Computed values

Calculations on delafossite copper gallium oxide in R3̄m, #166 with r²SCAN+rVV10 yield a mean atomic volume of 10.8 Å3/atom. In experiments on CuGaO2 (R-3m), the volume is 11.32 Å³/atom (diffraction).
With r2SCAN, we obtain for YCuAs2 in P4/nmm an E_form of -0.93 eV/atom.
With r2SCAN, we obtain for GdNiAl₂ in Cmcm, #63 an E_form of -0.64 eV/atom.
With r2SCAN, we obtain for ThCoGe3 in I4mm a ρ of 9.30 g/cm^3, a ΔE vs. competing phases of 13 meV/atom, an atomization energy per atom of 4.96 eV/atom and a D(E_F) of 0.30 per eV per atom.
Calculations on an YCuC(100) slab in P4₂/mmc, #131 with r2SCAN yield a specific surface energy of 1.82 J/m2.
Calculations on a 10 µm thick 2H-GaN layer with a doping concentration of 2 × 10¹⁵ cm⁻³ with VASP (PBE) yield a V_(BR) of 1510 V, a log₁₀ J_tun at breakdown of -3.24 A/cm², an electron drift velocity at breakdown of 1.19 10⁷ cm/s and an impact ionisation threshold for holes of 3.05 eV.
With r2SCAN, we obtain for an AcRh₂Si₂(001) slab in I4/mmm, #139 a specific surface energy of 1.20 J/m2.
With r²SCAN+rVV10, we obtain for a Th₂Os(112̄0) slab in P6/mmm, #191 (different surface termination) a specific surface energy of 1.19 J/m2.
Calculations on Si:B (N_B = 10^20.63 cm⁻³, T_growth = 900 °C) with VASP (PBEsol) yield a log10 of the hole concentration in cm⁻³ of 20.63, an acceptor ionization energy of 0.0263 eV, a log10 of the solubility limit in cm⁻³ of 19.70 and a dopant chemical potential relative to saturation of 0.376 eV.
Calculations on LuScCo₂Ni₂ in Imm2, #44 with r2SCAN yield an E_form of -0.33 eV/atom.
Calculations on demicheleite-(I) (bismuth sulfoiodide) with r²SCAN+rVV10 yield a mean atomic volume of 30.9 Å3/atom. Experiment gives BiSI (Pnma) a volume of 29.62 Å³/atom (diffraction).
Calculations on BaRu4B4 in P42/n with r2SCAN yield an E_form of -0.29 eV/atom.
Calculations on Co Σ5(310) with B and Ta with VASP (PBEsol) yield a grain boundary energy per unit area of -0.979 J/m2, an interface separation work (W_sep) of 6.02 J/m2 and a grain-boundary expansion e_GB of 1.11 Å.
Calculations on Ca₂AsBr in I4₁/amd, #141 with PBEsol yield a mean atomic volume of 26.8 Å3/atom.
With HSE06, we obtain for Sr(NH2)2 in I41/amd a computed lowest direct bandgap of 3.89 eV.
With RPBE, we obtain for Ra₅Sc₄O₁₁ in Cc, #9 (compare: mixture) a volume calculated with the RPBE functional of 19.17 Å3/atom and an energy of formation E_f at the RPBE level of -2.791 eV/atom.
Calculations on Ti2Pb2O in P-3m1 with r2SCAN yield a computed electronic band gap of 0.00 eV.
Calculations on PbLaCuS₃ in Pnma, #62 with r²SCAN+rVV10 yield a net spin moment of 0.00 Bohr magnetons per atom.
With PET-MAD (on structures that it relaxed, not DFT), we obtain for a LuOs₃B₂(101̄0) slab in P6/mmm, #191 a dissociative adsorption barrier of gas-phase N₂ (MLIP, on MLIP-relaxed structures) of 0.00 eV and an energy barrier for N₂(ads) dissociation from a machine learning force field (MLFF), with structures optimised by the same model of 0.88 eV.
With r2SCAN, we obtain for Li₄Al₄Si₄H in R3m, #160 (remark: the magnetic order is undecided) a net spin moment of 0.06 Bohr magnetons per atom.
Calculations on La₂NiIn in Cmcm, #63 with r2SCAN yield a ρ of 6.89 g/cm^3, a ΔE vs. competing phases of 32 meV/atom, an atomization energy per atom of 4.17 eV/atom and a D(E_F) of 0.69 per eV per atom.
Calculations on Y3InN in Pm-3m with PBE yield a mean atomic volume of 22.4 Å3/atom.
With our DFT code (r²SCAN), we obtain for (Be, Te)-codoped GaAs (10^20.65 and 10^20.05 cm⁻³, respectively) grown at 1000 °C with anion share 0.5 under a hydrogen partial pressure of 10^−1.5 bar and post-annealed at 425 °C a log10 of the hole concentration in cm⁻³ of 20.52, a log₁₀(compensating charge density/cm⁻³) of 19.22, a log10 of the solubility limit in cm⁻³ of 20.85 and a dopant chemical potential relative to saturation of -0.173 eV.
With r²SCAN+rVV10, we obtain for a CsInZr₂O₆(010) slab in C2/m, #12 a specific surface energy of 0.38 J/m2.